Calculated properties

Q: What does r2SCAN give for Si5GeSn4 in Cm?
A: The lattice parameter along the a axis is 21.68 angstrom, the cell length b is 4.151 angstrom, the lattice constant c is 5.920 angstrom and the cell angle beta (conventional cell) is 105.4 deg.

Task: estimate the PBEsol result for double perovskite Ba2MgWO6.
Answer: lattice parameter along the a axis 8.072 angstrom
Experimentally, Ba2MgWO6 (Fm-3m) has a = 8.101 Å (single crystal, 100 K, single-crystal X-ray diffraction).

Q: What does PBEsol give for HfCrFe2 in P4/mmm?
A: The lattice parameter along the a axis is 2.800 angstrom and the lattice constant c is 6.465 angstrom.

Q: What does PBE give for CrSi2 in P6422?
A: The lattice parameter along the a axis is 4.406 angstrom and the lattice constant c is 6.362 angstrom.
Experiment gives it a = 4.45 Å (C40).